Calculated properties

r2SCAN meta-GGA predicts that AlB2-type MnB$_{2}$ has an E$_{form}$ of -0.34 eV per atom. In the lab, it shows a formation enthalpy of -94.14 kJ/mol (298 K). r2SCAN meta-GGA predicts that ScHf$_{2}$Ti$_{6}$N$_{11}$ (Cm) has an E$_{form}$ of -1.81 eV per atom. r2SCAN meta-GGA gives Ti3W10C13 (P63/mmc) an E$_{form}$ of -0.38 eV per atom. r2SCAN meta-GGA gives YGe (I4$_{1}$/amd) an E$_{form}$ of -0.95 eV per atom. HSE06+D3 predicts that Cd(OH)F (P212121) has an E$_{form}$ of -1.60 eV per atom. DFT (PBEsol) predicts that CaGeN2 (I-42d) has an E$_{form}$ of -0.76 eV per atom. r2SCAN+rVV10 predicts that Pb$_{7}$InTe$_{8}$ (Fm-3m) has an E$_{form}$ of -0.46 eV per atom. HSEsol predicts that CsZn2AlTe4 (C2221) has an E$_{form}$ of -0.72 eV per atom. r2SCAN meta-GGA predicts that FePd$_{3}$ (I4/mmm) has an E$_{form}$ of -0.15 eV per atom. Experimentally, FePd3 (Pm-3m) has a formation enthalpy of -63.99 kJ/mol (high-temperature direct synthesis calorimetry). r2SCAN+rVV10 predicts that Yb$_{6}$Ga$_{2}$As$_{2}$Se$_{5}$ (R-3m) has an E$_{form}$ of -1.78 eV per atom. r2SCAN meta-GGA predicts that ThCoGe$_{2}$ (Cmcm) has an E$_{form}$ of -0.60 eV per atom. r2SCAN meta-GGA gives LiNb$_{3}$O$_{8}$ (P2$_{1}$/c) an E$_{form}$ of -2.86 eV per atom. r2SCANh gives Cu$_{16}$Zn$_{8}$HfGe$_{7}$S$_{32}$ (P-4) an E$_{form}$ of -0.66 eV per atom. r2SCAN meta-GGA predicts that CaNiO3 (Pnma) has an E$_{form}$ of -1.83 eV per atom. r2SCAN meta-GGA predicts that V$_{5}$Si$_{6}$As$_{4}$ (Cmm2) has an E$_{form}$ of -0.43 eV per atom. r2SCAN meta-GGA predicts that Nb$_{6}$Si$_{7}$As$_{5}$ (P4mm) has an E$_{form}$ of -0.61 eV per atom. r2SCAN meta-GGA gives La$_{3}$Nd$_{2}$Ge$_{3}$ (P6$_{3}$/mcm) an E$_{form}$ of -0.82 eV per atom. r2SCAN meta-GGA gives Pt$_{2}$GeAsSe$_{2}$ (P2$_{1}$) an E$_{form}$ of -0.52 eV per atom. r2SCAN meta-GGA predicts that Mn3Ga2Al (Cmmm) has an E$_{form}$ of -0.27 eV per atom. HSE06 hybrid DFT gives CuGaSi2O6 (C2/c) an E$_{form}$ of -2.28 eV per atom. r2SCAN+U predicts that Mg$_{7}$NiO$_{8}$ (P4/mmm) has an E$_{form}$ of -2.83 eV per atom. r2SCAN meta-GGA predicts that In$_{2}$GaN$_{3}$ (P6$_{1}$) has an E$_{form}$ of -0.26 eV per atom. r2SCAN meta-GGA gives Y$_{3}$HfN$_{4}$ (Cmmm) an E$_{form}$ of -1.97 eV per atom. r2SCAN meta-GGA predicts that La$_{4}$Rh$_{7}$Ga$_{6}$ (Im-3m) has an E$_{form}$ of -0.80 eV per atom. r2SCAN meta-GGA gives Ta$_{3}$Re$_{3}$N (Fd-3m) an E$_{form}$ of -0.49 eV per atom. r2SCANh predicts that Cu$_{18}$In$_{9}$Ga$_{8}$IrO$_{36}$ (P-3m1) has an E$_{form}$ of -1.35 eV per atom. r2SCAN+rVV10 predicts that Y$_{3}$RhC$_{4}$ (Immm) has an E$_{form}$ of -0.47 eV per atom. r2SCAN meta-GGA predicts that Bi$_{4}$O$_{7}$ (P-1) has an E$_{form}$ of -1.20 eV per atom. r2SCAN+rVV10 gives BaSrPd (R3m) an E$_{form}$ of -0.40 eV per atom. HSE06 hybrid DFT gives NiMnO3 (Ibca) an E$_{form}$ of -1.52 eV per atom. r2SCAN+rVV10 gives ZnBe3Se3S (Pmn21) an E$_{form}$ of -0.95 eV per atom. r2SCAN meta-GGA gives Sc$_{6}$MoO$_{12}$ (R-3) an E$_{form}$ of -3.51 eV per atom.